Calculated properties

InAlPAs (space group R3m) / PBEsol+D3(BJ) / formation energy per atom: -0.28 eV atom⁻¹
Mn₆GaSn intermetallic (space group P-6m2) / MACE-MPA-0 (machine-learned potential) / formation energy per atom: 0.03 eV atom⁻¹
HfVO4 (space group P21/c) / DFT (PBE) / formation energy per atom: -2.92 eV atom⁻¹
PbAl₂ZrO₆ (lead aluminum zirconium oxide) (space group R32) / r2SCAN meta-GGA / formation energy per atom: -2.85 eV atom⁻¹
SrPbZr₂O₆ (strontium lead zirconium oxide) (space group Pmm2) / DFT-LDA / formation energy per atom: -3.19 eV atom⁻¹
MgNiTe₂ (magnesium nickel telluride) (space group P-4m2) / MACE-MPA-0 (machine-learned potential) / formation energy per atom: -0.36 eV atom⁻¹
Gd₂Ir₅NiC₂ (gadolinium iridium nickel carbide) (space group P4/mbm) / PBE+U / formation energy per atom: -0.01 eV atom⁻¹
MnBi (manganese bismuth) (space group P6₃/mmc), in the ferromagnetic phase / DFT (PBE) / formation energy per atom: 0.19 eV atom⁻¹; vs lab value: MnBi (P63/mmc): formation enthalpy = -19.7 kJ/mol
cubic perovskite lead metastannate (space group Pm-3m) / DFT (PBE) / formation energy per atom: -1.35 eV atom⁻¹
SrZrO3 (space group Cmcm) / r2SCAN meta-GGA (remark: doubtful: it includes the strain energy of another functional's geometry) / formation energy per atom: -3.64 eV atom⁻¹; vs lab value: SrZrO3 (Pnma): formation enthalpy = -422.6 kcal/mol, or -3.665 eV/atom (298 K)
CrNbN₂ (chromium niobium nitride) (space group R-3m) / MACE-MPA-0 (machine-learned potential) / formation energy per atom: -0.67 eV atom⁻¹
AgPbFeF₆ (silver lead iron fluoride) (space group P-31c) / PBE+U / formation energy per atom: -2.36 eV atom⁻¹
GeSnSSe (space group P4/mmm) / MACE-MPA-0 (machine-learned potential) / formation energy per atom: -0.27 eV atom⁻¹
AuIn₂Sn₂ intermetallic (space group I4mm) / PET-OMAD-S (machine-learned potential) / formation energy per atom: -0.05 eV atom⁻¹
La₃Ir₂ intermetallic (space group R-3) / PET-OMat-S (machine-learned potential) / formation energy per atom: -0.70 eV atom⁻¹
CdSnS₂ (cadmium tin sulfide) (space group P4mm) / rev-vdW-DF2 / formation energy per atom: -0.37 eV atom⁻¹